As measured, AuGa (Pnma) has a = 6.267, b = 3.421, c = 6.397 Å (diffraction, on the paper's own axes). When AuGa in Pnma is calculated with DFT-r2SCAN, the lattice constant a is 6.111 Å, the lattice constant b is 3.655 Å and the lattice constant c is 6.353 Å. We ran DFT-r2SCAN on Y4Ru3Ni in I4/mmm and found that its lattice constant a is 4.793 Å, its lattice constant c is 13.53 Å, its density is 7.667 g/cm³, its mean distance to the nearest neighbour is 2.930 Å and its shortest distance between two atoms is 2.927 Å. We ran DFT-r2SCAN on a substitutional Cu impurity at the Ag site in ScPd9Ag2 in P4/mmm (substituted fraction x = 1/8) and found that its lattice constant a is 3.955 Å, its lattice constant c is 11.83 Å, its mean distance from the doped site to its 12 nearest neighbours is 2.749 Å and its change in volume per atom is -0.674 %. We ran r2SCAN+D3(BJ) on a substitutional Au impurity at the Se site (site 2 of 2) in γ-GaSe in R3m (substituted fraction x = 1/14) and found that its lattice constant a is 3.761 Å, its lattice constant c is 23.43 Å, its mean distance from the doped site to its 3 nearest neighbours is 2.526 Å and its change in volume per atom is -2.499 %. In the lab, Bi2CuO4 (P4/ncc) shows a = 8.504, c = 5.82 Å (290 K, diffraction). When kusachiite (Bi2CuO4) is calculated with DFT-PBEsol (remark: not the ground state), the lattice constant a is 8.373 Å and the lattice constant c is 5.897 Å. When Ca3PtZn3 in P-1 is calculated with DFT-r2SCAN, the lattice constant a is 4.234 Å, the lattice constant b is 5.776 Å and the lattice constant c is 14.64 Å. When Ag2CuAl2 in R3m is calculated with DFT-r2SCAN, the lattice constant a is 2.859 Å, the lattice constant c is 32.91 Å, the density is 7.126 g/cm³, the mean distance to the nearest neighbour is 2.657 Å and the shortest distance between two atoms is 2.524 Å. We ran DFT-r2SCAN on In10Al4SiSb13 in P1 and found that its lattice constant a is 7.821 Å, its lattice constant b is 7.846 Å and its lattice constant c is 16.30 Å. We ran DFT-r2SCAN on ordered ZnSe0.375Te0.625 in Cm and found that its lattice constant a is 28.54 Å, its lattice constant b is 4.202 Å, its lattice constant c is 7.273 Å and its β of the conventional cell is 104.8 °. When a substitutional Sr impurity at the La site in LaNi2In in P63/mmc (substituted fraction x = 1/8) is calculated with DFT-r2SCAN, the lattice constant a is 4.441 Å, the lattice constant c is 9.497 Å, the mean distance from the doped site to its 2 nearest neighbours is 2.944 Å and the change in volume per atom is 0.908 %. When TbNi2Ge2 (I4/mmm) is measured, a = 4.044, c = 9.782 Å (CeAl2Ga2 type). We ran DFT-PBEsol on TbNi2Ge2 in I4/mmm and found that its lattice constant a is 4.018 Å, its lattice constant c is 9.666 Å, its density is 8.971 g/cm³, its mean distance to the nearest neighbour is 2.482 Å and its shortest distance between two atoms is 2.327 Å. Experiment gives AgGaSe2 (chalcopyrite, I-42d) a density of 5.84 g/cm³ (X-ray). We ran DFT-PBEsol on AgGaSe2 in C2/m and found that its lattice constant a is 6.533 Å, its lattice constant b is 3.765 Å, its lattice constant c is 6.745 Å, its density is 7.101 g/cm³, its mean distance to the nearest neighbour is 2.663 Å and its mean distance from Ga to its 6 nearest neighbours is 2.629 Å. When a substitutional Sc impurity at the Y site (next to 6 N and 2 O) in YTaN2O in Pmc21 (substituted fraction x = 1/8) is calculated with DFT-r2SCAN, the lattice constant a is 7.831 Å, the lattice constant b is 5.475 Å, the lattice constant c is 5.682 Å, the mean distance from the doped site to its 8 nearest neighbours is 2.479 Å and the change in volume per atom is -1.096 %. When a substitutional Sb impurity at the Bi site in Sc4ZrNi2Bi in Fmmm (substituted fraction x = 1/4) is calculated with DFT-r2SCAN, the lattice constant a is 9.824 Å, the lattice constant b is 9.828 Å, the lattice constant c is 13.48 Å, the mean distance from the doped site to its 10 nearest neighbours is 3.092 Å and the change in volume per atom is -0.707 %. When BaMgZn2 in R-3m is calculated with DFT-r2SCAN, the lattice constant a is 4.636 Å and the lattice constant c is 17.88 Å. When O substituting for F (2-fold site) in NaAgTl2F6 in R3 (1 in 18) is calculated with DFT-HSE06, the lattice constant a is 6.185 Å, the lattice constant c is 16.00 Å, the mean distance from the doped site to its 2 nearest neighbours is 2.065 Å and the change in volume per atom is -1.864 %. When a substitutional S impurity at the Se site (next to 2 Bi, 3 In and 1 La) in LaIn2BiSe4 in P2/m (substituted fraction x = 1/16) is calculated with DFT-r2SCAN, the lattice constant a is 7.484 Å. We ran DFT-PBEsol on Mn substituting for Mg in MgLa3Bi5 in P63/mcm (1 in 4) and found that its lattice constant a is 9.679 Å, its lattice constant c is 6.491 Å, its mean distance from the doped site to its 8 nearest neighbours is 2.994 Å and its change in volume per atom is -0.782 %. When MgCd3S3Se in P3m1 is calculated with DFT-r2SCAN, the lattice constant a is 4.171 Å and the lattice constant c is 13.58 Å. We ran DFT-HSE06 on a substitutional Ge impurity at the B site (site 2 of 2) in Ba5B4O10F2 in C2/c (substituted fraction x = 1/8) and found that its lattice constant a is 21.03 Å, its lattice constant b is 7.056 Å, its lattice constant c is 8.934 Å, its mean distance from the doped site to its 3 nearest neighbours is 1.781 Å and its change in volume per atom is 3.620 %. We ran DFT-r2SCAN on a substitutional In impurity at the W site in α-WC (substituted fraction x = 1/18) and found that its lattice constant a is 2.932 Å, its lattice constant c is 2.838 Å, its mean distance from the doped site to its 6 nearest neighbours is 2.346 Å and its change in volume per atom is 1.401 %. We ran DFT-r2SCAN on a substitutional Ag atom (14-fold site) in omega-phase Ti (substituted fraction x = 1/36) and found that its lattice constant a is 4.569 Å, its lattice constant c is 2.813 Å, its mean distance from the doped site to its 14 nearest neighbours is 2.981 Å and its change in volume per atom is -0.375 %. We ran DFT-HSE06 on a substitutional Te impurity at the Zn site in ZnGeO3 ilmenite (substituted fraction x = 1/8) and found that its lattice constant a is 5.022 Å, its lattice constant c is 14.19 Å, its mean distance from the doped site to its 3 nearest neighbours is 2.097 Å and its change in volume per atom is 4.497 %. When UNi4Zn (F-43m) is measured, a = 6.813 Å (powder, X-ray diffraction). We ran DFT-PBEsol on UNi4Zn in F-43m and found that its lattice constant a is 6.764 Å. We ran DFT-r2SCAN on a substitutional Ge impurity at the In site (site 3 of 7) in In7NP6 in Cm (substituted fraction x = 1/21) and found that its lattice constant a is 7.074 Å, its lattice constant b is 4.083 Å, its lattice constant c is 23.50 Å, its mean distance from the doped site to its 4 nearest neighbours is 2.370 Å and its change in volume per atom is -0.542 %. When Ca2MgPd3Sb4 in P-4m2 is calculated with DFT-r2SCAN, the lattice constant a is 4.416 Å and the lattice constant c is 11.88 Å. When a film, in (0001) orientation, of Fe (thickness t ≈ 8 Å) is calculated with DFT-PBEsol, the lattice constant a is 2.425 Å, the mean distance to the nearest neighbour is 2.363 Å and the height between the outermost atoms is 5.738 Å. When a substitutional Nb impurity at the U site in Cs2US4 in I4/mmm (substituted fraction x = 1/5) is calculated with DFT-PBEsol, the lattice constant a is 5.107 Å, the lattice constant c is 17.10 Å, the mean distance from the doped site to its 6 nearest neighbours is 2.444 Å and the change in volume per atom is -2.079 %. We ran DFT-HSE06 on Ge substituting for B in SrGa2B2O7 in R32 (1 in 8) and found that its lattice constant a is 4.983 Å, its lattice constant c is 24.91 Å, its mean distance from the doped site to its 3 nearest neighbours is 1.765 Å and its change in volume per atom is 1.329 %. When V3Cr5 in Cmmm is calculated with DFT-r2SCAN, the lattice constant a is 5.761 Å, the lattice constant b is 8.134 Å and the lattice constant c is 4.069 Å. When Sn3P4 in R-3m is calculated with DFT-r2SCAN, the lattice constant a is 4.100 Å and the lattice constant c is 35.08 Å. When Cu4Al in C2/m is calculated with DFT-PBEsol, the lattice constant a is 4.537 Å, the lattice constant b is 2.616 Å, the lattice constant c is 10.31 Å, the density is 7.714 g/cm³, the mean distance to the nearest neighbour is 2.527 Å and the mean distance from Cu to its 12 nearest neighbours is 2.575 Å.